Relaxed structures from a DFT study of Mg on Hf's site in HfO2 (P21/c)

They can include metastable forms and reference structures, such as a clean host or a free molecule. Learned potentials proposed many of the starting structures, and made any amorphous part.

A periodic cell (Hf23MgO48, charge +2), relaxed in HSE06 with forces of up to 0.17 eV/Å left:
72
Lattice="5.9776 -5.1817 -5.2301 5.9776 5.1817 -5.2301 3.3847 0 10.4407" pbc="T T T"
O 8.431 0.814 -7.023
Hf 10.144 -0.27 -6.754
Hf 7.271 2.372 -6.317
O 8.963 -1.856 -5.882
O 10.744 1.24 -5.28
O 6.144 3.827 -5.181
O 6.287 -1.305 -5.122
O 11.363 -1.24 -5.134
O 7.977 1.753 -4.375
Hf 4.728 -2.447 -4.133
Hf 9.941 -2.314 -4.105
Hf 9.639 2.871 -4.11
Hf 6.867 0.177 -3.715
Hf 12.031 0.243 -3.72
O 7.931 -3.315 -3.41
O 8.643 -0.867 -3.414
O 5.31 1.276 -2.737
O 10.436 1.365 -2.711
O 5.313 -3.93 -2.618
O 5.758 -1.358 -2.528
O 10.956 -1.299 -2.522
O 5.708 3.778 -2.498
O 7.968 -3.601 -2.138
O 12.819 0.969 -1.919
O 7.637 0.849 -1.803
O 2.468 0.87 -1.774
Hf 4.176 -0.195 -1.554
Hf 9.412 -0.106 -1.576
Hf 14.478 -0.235 -1.529
Hf 6.152 -2.792 -1.061
Hf 6.449 2.376 -1.135
O 8.015 -1.654 -0.859
O 3.026 -1.739 -0.791
O 8.129 3.576 -0.828
O 4.867 1.273 -0.122
O 10.031 1.295 -0.13
O 5.31 -1.263 0.094
O 10.377 -1.261 0.055
O 7.26 -3.63 0.507
O 12.385 1.629 0.755
O 7.203 1.726 0.753
Hf 8.912 -2.445 1.036
Hf 8.9 2.825 1.059
Mg 0.696 -0.081 1.466
Hf 6.042 0.227 1.471
Hf 11.12 0.211 1.501
O 7.687 -0.963 1.703
O 7.716 4.276 1.837
O 12.744 -0.983 1.872
O 2.575 -0.743 1.857
O 9.553 -3.864 2.427
O 9.541 1.323 2.456
O 4.522 1.355 2.469
O 9.988 -1.354 2.657
O 4.939 -1.317 2.719
O 10.04 3.838 2.691
O 6.788 0.872 3.355
Hf 3.467 -0.243 3.657
Hf 8.469 -0.205 3.671
Hf 10.609 -2.759 3.994
Hf 5.644 -2.795 4.143
Hf 5.61 2.372 4.125
O 7.346 -1.716 4.436
O 7.216 3.543 4.458
O 3.999 1.264 5.046
O 9.296 -3.916 5.102
O 9.101 1.194 5.087
O 4.518 -1.257 5.302
O 6.315 1.671 5.985
Hf 8.027 2.776 6.302
Hf 5.173 0.167 6.729
O 6.852 -0.929 7.031
